DFT results

S1 Sb4 Se1 [#164] by vdW-DF (remark: doubtful) => electronic density of states near the Fermi level (within about 0.4 eV) 0.482 states/eV per atom
Al2 O6 Pb1 Ti1 [#121], P = 10 GPa by GGA-PBE => V/N 10 Å³ per atom
Ba2 Br2 O1 [#72] by DFT-LDA => lowest optical phonon frequency at Γ (imaginary shown as negative) 60.71 cm^-1
Na2 O1 [#224] by MACE-MPA-0 (machine-learned potential) => V/N 21 Å³ per atom [experimental value: Na2 O1 (Fm-3m): volume 14.25 Å³/atom (diffraction)]
Cd1 Mg1 S1 Se1 [#25] by GGA-PBE => formation energy from the elements -1.0 eV/atom
Ge1 Ni2 [#194], +2% (0001) biaxial strain by GGA-PBE => V/N 12 Å³ per atom
InS [P63/mmc] by PBE+D3(BJ) => elastic constant C33 37.33 GPa, elastic constant C44 9.90 GPa, Voigt-Reuss-Hill Poisson ratio ν_VRH 0.270
Al1 Ga1 Sb2 [#8], +1.2% uniaxial strain parallel to [100] by PET-OMAD-S (machine-learned potential) => V/N 29 Å³ per atom